Simulation summary

VPSe [Immm] (+2.25% biaxial strain in the (001) plane) was studied in HSE, where its total magnetic moment per atom equals 0.30 μB per atom.
Within N12, VMnIrAu [Pmmm] (remark: doubtful) is found to have a total magnetic moment per atom of 0.42 μB per atom.
Within HSE, orthorhombic Cs$_2$RbMnO$_4$ [Imm2] (parallel spins) is found to have a total magnetic moment per atom of 0.25 μB per atom.
Within GGA-PBEsol, tetragonal SmFeSn [P4/nmm] is found to have a total magnetic moment per atom of 2.79 μB per atom.
tetragonal PdCo$_4$ [I4/m] was studied in r²SCAN, where its total magnetic moment per atom equals 1.53 μB per atom.
Within r²SCAN, orthorhombic La$_2$CuN$_3$ [Immm] (-1.2% isotropic strain within the (100) plane) is found to have a total magnetic moment per atom of 0.05 μB per atom.
tetrataenite (NiFe) (strained +1.12% in shear between [100] and [001]) was studied in DFT-LDA, where its total magnetic moment per atom equals 1.53 μB per atom. When unstrained Fe0.5Ni0.5 (alloy, Fm-3m) is measured, the saturation moment per atom is 1.69 μB (experimental value quoted from Swartzendruber et al.).
Within BEEF-vdW, RuNiCo4 [C2/m] (on the lattice of RuIrCo4) is found to have a total magnetic moment per atom of 1.47 μB per atom.